DFT results

delta′-dititanium nitride, -3% biaxial strain parallel to (100) / HSE06 / volume: 11.9 Å³ per atom [experimental value: unstrained Ti2N (I41/amd): volume = 12.58 Å³/atom (diffraction)]
La2PtGa (Amm2) / r2SCAN / volume: 26.5 Å³ per atom
Hf2N2S (P-3m1), P = 2 GPa / CHGNet 0.3.0 (machine-learned potential) / volume: 14.2 Å³ per atom
Sc2HfPt3 (Immm) / HSE06 / volume: 18.6 Å³ per atom
NaEuS2 (R-3m) / r2SCAN / volume: 23.8 Å³ per atom
La2Pd2SnAs (P-6m2) / PBEsol / volume: 23.4 Å³ per atom
In3Ga3NAs5 (Pmm2) / HSE06 / volume: 23.2 Å³ per atom
MgAg2Al2 (C2/m) / HSE06 / volume: 17.8 Å³ per atom
Sr2LuAgF8 (I4/mmm) / r2SCAN / volume: 15.0 Å³ per atom
LuSeF (P6_3/mmc) / r2SCAN / volume: 17.5 Å³ per atom
L12 TaCo3, +1.5% biaxial strain parallel to (001) / SCAN / volume: 11.7 Å³ per atom [experimental value: unstrained TaCo3 (Pm-3m): volume = 12.36 Å³/atom (diffraction)]
TiVSn2O8 (Immm) / mBEEF / volume: 11.2 Å³ per atom